{"compound": "rock-salt BaO", "method": "PBEsol", "ε_∞": 4.28, "lowest zone-centre optical mode frequency [1/cm]": 77, "wavenumber of the highest vibrational mode at the Brillouin zone center with TO–LO splitting [1/cm]": 394, "mean polar phonon frequency [1/cm]": 77, "expt.": "electronic permittivity 4 (298 K)"}
{"compound": "tetragonal indium titanium tantalum oxide (InTiTaO₆)", "space_group": "P4₂", "method": "r2SCAN", "ε_∞": 5.39, "lowest zone-centre optical mode frequency [1/cm]": 28, "wavenumber of the highest vibrational mode at the Brillouin zone center with TO–LO splitting [1/cm]": 837, "mean polar phonon frequency [1/cm]": 209}
{"compound": "Li2HfSe3", "space_group": "C2/m", "method": "r2SCAN", "ε_∞": 7.08, "frequency of the lowest-lying optical mode [1/cm]": 53, "wavenumber of the highest vibrational mode at the Brillouin zone center with TO–LO splitting [1/cm]": 341, "refractive index for light polarised along the slowest principal axis": 2.77, "maximum principal value of the hafnium Born effective charge tensor [e]": 6.02}
{"compound": "Lu2WMoN6", "space_group": "Pc", "method": "r2SCAN", "ε_∞": 12.00}
{"compound": "orthorhombic strontium lanthanum titanium oxide (SrLa₂Ti₃O₁₀)", "space_group": "Cmcm", "method": "r2SCAN", "ε_∞": 4.95, "frequency of the lowest-lying optical mode [1/cm]": 65, "wavenumber of the highest vibrational mode at the Brillouin zone center with TO–LO splitting [1/cm]": 894}
{"compound": "pyrochlore Pt₂Bi₂O₇", "method": "PBEsol", "ε_∞": 9.98, "lowest zone-centre optical mode frequency [1/cm]": 30, "wavenumber of the highest vibrational mode at the Brillouin zone center with TO–LO splitting [1/cm]": 633, "mean polar phonon frequency [1/cm]": 79}
{"compound": "K2Pd(CN)4", "space_group": "P21/c", "method": "HSE06", "ε_∞": 2.24, "lowest zone-centre optical mode frequency [1/cm]": 25, "wavenumber of the highest vibrational mode at the Brillouin zone center with TO–LO splitting [1/cm]": 2263}
{"compound": "monoclinic Sr₃O₅", "space_group": "C2/m", "method": "r2SCAN", "ε_∞": 3.24, "lowest zone-centre optical mode frequency [1/cm]": -13, "wavenumber of the highest vibrational mode at the Brillouin zone center with TO–LO splitting [1/cm]": 958}
{"compound": "orthorhombic Na₂SiN₂", "space_group": "Ibam", "method": "r2SCAN", "ε_∞": 3.43, "frequency of the lowest-lying optical mode [1/cm]": 54, "wavenumber of the highest vibrational mode at the Brillouin zone center with TO–LO splitting [1/cm]": 918, "Pekar factor 1/ε_∞ − 1/ε_0": 0.249}
{"compound": "SmZrF7", "space_group": "P21/c", "method": "r2SCAN", "ε_∞": 2.25, "frequency of the lowest-lying optical mode [1/cm]": 53, "wavenumber of the highest vibrational mode at the Brillouin zone center with TO–LO splitting [1/cm]": 633, "refractive index for light polarised along the slowest principal axis": 1.50, "maximum principal value of the zirconium Born effective charge tensor [e]": 4.90}
{"compound": "rhombohedral sodium lead tin fluoride (Na₂PbSnF₆)", "space_group": "R3", "method": "r2SCAN", "ε_∞": 2.72, "lowest zone-centre optical mode frequency [1/cm]": 78, "wavenumber of the highest vibrational mode at the Brillouin zone center with TO–LO splitting [1/cm]": 433, "mean polar phonon frequency [1/cm]": 137}
{"compound": "monoclinic calcium tungsten oxide (Ca₂WO₅)", "space_group": "P2₁/c", "method": "HSE06", "ε_∞": 3.83, "lowest zone-centre optical mode frequency [1/cm]": 61, "wavenumber of the highest vibrational mode at the Brillouin zone center with TO–LO splitting [1/cm]": 891, "mean polar phonon frequency [1/cm]": 145}
{"compound": "tetragonal VBO₄", "space_group": "I-4", "method": "r2SCAN", "ε_∞": 3.43, "lowest zone-centre optical mode frequency [1/cm]": 117, "wavenumber of the highest vibrational mode at the Brillouin zone center with TO–LO splitting [1/cm]": 1128}
{"compound": "Tl2Te2Se", "space_group": "Pnma", "method": "r2SCAN", "ε_∞": 13.07, "lowest zone-centre optical mode frequency [1/cm]": 17, "wavenumber of the highest vibrational mode at the Brillouin zone center with TO–LO splitting [1/cm]": 200}
{"compound": "Li2ThN2", "space_group": "P-3m1", "method": "r2SCAN", "ε_∞": 6.21, "lowest zone-centre optical mode frequency [1/cm]": 217, "wavenumber of the highest vibrational mode at the Brillouin zone center with TO–LO splitting [1/cm]": 669, "ω_min of the polar optical modes [1/cm]": 217, "birefringence in the static limit": 2.07}
{"compound": "hexagonal ZnLiSb", "method": "r2SCAN", "ε_∞": 14.41, "lowest zone-centre optical mode frequency [1/cm]": 65, "wavenumber of the highest vibrational mode at the Brillouin zone center with TO–LO splitting [1/cm]": 266}
{"compound": "Ra2SrF6", "space_group": "P-3m1", "method": "HSE06", "ε_∞": 2.20, "frequency of the lowest-lying optical mode [1/cm]": 46, "frequency of the highest phonon mode [1/cm]": 355}
{"compound": "trigonal rubidium scandium tungsten oxide (RbScW₂O₈)", "space_group": "P-3m1", "method": "HSE06", "ε_∞": 2.70, "lowest zone-centre optical mode frequency [1/cm]": 44, "wavenumber of the highest vibrational mode at the Brillouin zone center with TO–LO splitting [1/cm]": 1036}
{"compound": "monoclinic cesium zirconium tin telluride (Cs₂ZrSnTe₄)", "space_group": "C2/c", "method": "r2SCAN", "ε_∞": 6.76}
{"compound": "orthorhombic CuLaGeTe₂Se", "space_group": "Cmcm", "method": "r2SCAN", "ε_∞": 14.70}
{"compound": "PdPtP4", "space_group": "P21/c", "method": "r2SCAN", "ε_∞": 19.39}
{"compound": "tetragonal MoBaO₄", "method": "r2SCAN", "ε_∞": 3.38, "lowest zone-centre optical mode frequency [1/cm]": 77, "wavenumber of the highest vibrational mode at the Brillouin zone center with TO–LO splitting [1/cm]": 912}
{"compound": "monoclinic calcium palladium titanium oxide (Ca₂PdTiO₆)", "space_group": "P2₁/c", "method": "r2SCAN", "ε_∞": 7.87, "lowest zone-centre optical mode frequency [1/cm]": 123, "wavenumber of the highest vibrational mode at the Brillouin zone center with TO–LO splitting [1/cm]": 747, "mean polar phonon frequency [1/cm]": 235}
{"compound": "monoclinic sodium lutetium fluoride (Na₃LuF₆)", "space_group": "P2₁/c", "method": "r2SCAN", "ε_∞": 2.05, "lowest zone-centre optical mode frequency [1/cm]": 39, "wavenumber of the highest vibrational mode at the Brillouin zone center with TO–LO splitting [1/cm]": 478}
{"compound": "hexagonal KCaCO₃F", "space_group": "P-6m2", "method": "r2SCAN", "ε_∞": 2.33, "lowest zone-centre optical mode frequency [1/cm]": 122, "wavenumber of the highest vibrational mode at the Brillouin zone center with TO–LO splitting [1/cm]": 1557, "mean polar phonon frequency [1/cm]": 164}
{"compound": "rhombohedral LaAlO3", "space_group": "R-3c", "method": "r2SCAN", "ε_∞": 4.40, "lowest zone-centre optical mode frequency [1/cm]": 33, "wavenumber of the highest vibrational mode at the Brillouin zone center with TO–LO splitting [1/cm]": 767, "expt.": "electronic permittivity 4.51 (perovskite, single crystal, FTIR reflectivity with factorized TO-LO fit)"}
{"compound": "rhombohedral Mg₂TlSbTe₄", "space_group": "R-3m", "method": "r2SCAN", "ε_∞": 15.52}
{"compound": "cubic silver gold sulfide (Ag₃AuS₂)", "space_group": "I4₁32", "method": "r2SCAN", "ε_∞": 10.50, "lowest zone-centre optical mode frequency [1/cm]": 32, "wavenumber of the highest vibrational mode at the Brillouin zone center with TO–LO splitting [1/cm]": 308}
{"compound": "tetragonal thorium tin oxide (ThSnO₃)", "space_group": "P4/nmm", "method": "r2SCAN", "ε_∞": 5.70}
{"compound": "trigonal palladium hafnium telluride (PdHfTe₂)", "space_group": "P3m1", "method": "r2SCAN", "ε_∞": 11.08}
{"compound": "monoclinic cadmium chloride (CdCl)", "space_group": "C2/m", "method": "r2SCAN", "ε_∞": 4.75}
{"compound": "monoclinic Rb₂CsI₆Br", "space_group": "Cm", "method": "r2SCAN", "ε_∞": 4.08}